Computed values

crystal; symmetry; case; theory; remark; result; observed
ordered Ta0.5Nb0.5Al3; C2/m; -; PBEsol; -; "unit-cell parameter a 9.353 Å; cell length b 3.826 Å; lattice parameter c 7.655 Å"; -
TiGeSi; F222; -; PBE; -; "unit-cell parameter a 4.936 Å; cell length b 8.471 Å; lattice parameter c 8.705 Å; ρ 5.423 g cm⁻³; ⟨d_NN⟩ 2.598 Å; shortest interatomic distance 2.596 Å"; -
CdNi2O4; Fd-3m; -; LDA; -; "unit-cell parameter a 8.359 Å; ρ 6.683 g cm⁻³; ⟨d_NN⟩ 1.955 Å; mean interatomic distance between cadmium and its 4 nearest neighbouring atoms 2.118 Å"; -
Ti2Ga; P6_3/mmc; Ge atom occupying a Ga lattice site (Ge_Ga), 1 out of 12; r²SCAN; -; "unit-cell parameter a 4.500 Å; lattice parameter c 5.447 Å; average distance from the dopant site to its 11 nearest neighbors 2.795 Å; change in average atomic volume -0.220 %"; -
Zr3Ge3N8; R-3m; O atom occupying a N lattice site (O_N) (next to 3 Ge and 1 Zr), 1 out of 16; PBEsol; -; "unit-cell parameter a 6.094 Å; lattice parameter c 15.50 Å; average distance from the dopant site to its 4 nearest neighbors 2.149 Å; change in average atomic volume 0.536 %"; -
S-phase MgCuAl2; -; Li atom occupying a Cu lattice site (Li_Cu), doped with 25% lithium; r²SCAN; -; "unit-cell parameter a 4.037 Å; cell length b 9.240 Å; lattice parameter c 7.073 Å; average distance from the dopant site to its 9 nearest neighbors 2.652 Å; change in average atomic volume 1.935 %"; -
ordered YCI0.5Br0.5; -; atomically thin sheet; PBE; -; "unit-cell parameter a 3.845 Å; cell length b 7.164 Å; thickness between the outermost atoms 6.808 Å"; -
NbSiC2; P3m1; -; r²SCAN; -; "unit-cell parameter a 3.211 Å; lattice parameter c 10.97 Å"; -
ordered Sn0.25Si0.75; R3m; -; PBEsol; -; "unit-cell parameter a 4.035 Å; lattice parameter c 19.86 Å; ρ 3.610 g cm⁻³; ⟨d_NN⟩ 2.412 Å; minimum pair distance r_min (H atoms omitted) 2.345 Å"; -
CrF2; P2_1/c; -; PBEsol; -; "unit-cell parameter a 3.560 Å; cell length b 4.641 Å; lattice parameter c 5.466 Å; ρ 3.853 g cm⁻³; ⟨d_NN⟩ 1.963 Å; angle β between the conventional lattice vectors a and c 120.8 °"; a = 3.505 Å (diffraction cell quoted from ICSD 31827, on the paper's own axes), density = 3.79 g/cm³ (monoclinic)
NbCo3; P63/mmc; V substituting for Nb, 25% V; PBE; doubtful; "unit-cell parameter a 5.142 Å; lattice parameter c 4.141 Å; average distance from the dopant site to its 12 nearest neighbors 2.554 Å; change in average atomic volume -0.971 %"; -
TaC; Immm; -; PBEsol; -; "unit-cell parameter a 3.140 Å; cell length b 3.142 Å; lattice parameter c 4.446 Å; ρ 14.61 g cm⁻³; ⟨d_NN⟩ 2.221 Å; mean interatomic distance between tantalum and its 6 nearest neighbouring atoms 2.222 Å"; TaC (fcc, Fm-3m): density = 14.5 g/cm³
Ni3Cu3Al2; P-4m2; -; PBEsol; -; "unit-cell parameter a 3.645 Å; lattice parameter c 6.849 Å"; -
Na2LiSn; P6_3/mmc; -; PBE; -; "unit-cell parameter a 5.006 Å; lattice parameter c 10.15 Å; ρ 2.588 g cm⁻³; ⟨d_NN⟩ 3.116 Å; shortest interatomic distance 2.890 Å"; -
Pb3Ti2SnO9; P4mm; -; r²SCAN; -; "unit-cell parameter a 3.961 Å; lattice parameter c 12.44 Å"; -
ordered W0.5Mo0.5C; P-3m1; In atom occupying a Mo lattice site (In_Mo), doped with 25% indium; LDA; -; "unit-cell parameter a 2.916 Å; lattice parameter c 5.667 Å; average distance from the dopant site to its 6 nearest neighbors 2.298 Å; change in average atomic volume 3.223 %"; -